Simulation summary

We ran r2SCAN on RhIn2 [Pnma] and found that its incompressibility is 86 GPa.
We ran PBEsol on orthorhombic copper zinc silicon selenide and found that its 50th-percentile optical transition energy is 4.194 eV.
We ran PBEsol on Al3B4P5As2 [Imm2, No. 44] (ε_biax = +1.5% in the (010) plane) and found that its elastic strain energy is 5.440 meV per atom and its average in-plane stress (tensile positive) is 3.764 GPa.
When Al5S6 [C2/m, No. 12] is calculated with PET-OMat-S (machine-learned potential), the V/N is 17.8 Å3/atom.
We ran HSE06 on Hf2Te [Cmcm, No. 63] (with the lattice vectors of Ti2Te) and found that its computed electronic band gap is 0.00 eV.
We ran HSE12s on Y2CoPdC [P4/mmm, No. 123] and found that its computed electronic band gap is 0.00 eV.
When Cd2GeO4 [Pbam] is calculated with optPBE-vdW, the E_form is -1.46 eV/atom.
When Cs2ZrI3Cl3 [Fmm2, No. 42] is calculated with SevenNet-l3i5+D3(BJ) (machine-learned potential), the E_form is -1.84 eV/atom.
When AuGaS2 [I-42d, No. 122] is calculated with r2SCAN, the V/N is 21.4 Å3/atom.
In experiments on Pt3Te4 (R-3m) at ambient pressure, the volume is 23.21 Å³/atom (diffraction). When mitrofanovite Pt3Te4 (under 2 GPa pressure) is calculated with MACE-MPA-0 (machine-learned potential), the V/N is 24.0 Å3/atom.
In experiments on Cu0.75Ni0.25 (alloy, Fm-3m), the band gap is 0 eV (metallic, no gap). We ran AM05 on NiCu3 [Pmm2, No. 25] and found that its computed electronic band gap is 0.00 eV.
We ran r2SCAN on Ir4AgGa3 [P4/mmm, No. 123] (remark: doubtful) and found that its near-Fermi-level density of states (DOS, window half-width ≈ 0.2 eV) is 0.305 states/eV per atom.
When ZrSiS4 [I41/a, No. 88] is calculated with HSE06, the electron band mass is 0.45 mₑ.
We ran LDA on L21 MnPd2In (ε_biax = +1% in the (001) plane) and found that its computed electronic band gap is 0.00 eV.
When ZrNb3Se8 [R-3m, No. 166] (ε_biax = -1.2% in the (0001) plane) is calculated with r2SCAN+rVV10, the V/N is 23.1 Å3/atom.
When W2Co3Al [P4/mmm] (on the lattice of Ti2Co3Al) is calculated with PBEsol+SOC, the near-Fermi-level density of states (DOS, window half-width ≈ 0.2 eV) is 1.225 states/eV per atom, the maximum local spin moment is 1.360 Bohr magnetons and the magnitude of the largest atomic orbital magnetic moment is 0.116 Bohr magnetons.
When Cr4Mo3 [C2/m] is calculated with PET-OMat-S (machine-learned potential), the lowest ω_opt(Γ) (< 0 if imaginary) is 179.8 cm-1.
We ran MS1 on In3Au2P5 [P4/mmm, No. 123] and found that its V/N is 20.8 Å3/atom.
We ran HSE06 on Ca2ZnAsSb [Cmc21, No. 36] and found that its E_form is -1.00 eV/atom.
When Pb4H6Cl10Si4 [P-1, No. 2] (uniaxially strained by -3.6% along [100], zero transverse strain) is calculated with rVV10 (remark: doubtful), the directional harmonic mean hole mass ⟨1/mh*⟩⁻¹ is 3.945 mₑ.
When IrMn3Ag2 [Pm, No. 6] is calculated with HISS, the total magnetic moment per atom is 0.69 μB per atom.
When La2Ru2Al2C [C2/m, No. 12] is calculated with PET-OMat-S (machine-learned potential), the E_form is -0.49 eV/atom.
When Li4AlGa3O8 [P1] is calculated with LDA+U, the computed lowest direct band-gap energy E_dir is 3.709 eV.
We ran HSE06 on Nb2PtAl3 [P63/mmc, No. 194] and found that its near-Fermi-level density of states (DOS, window half-width ≈ 0.4 eV) is 0.275 states/eV per atom.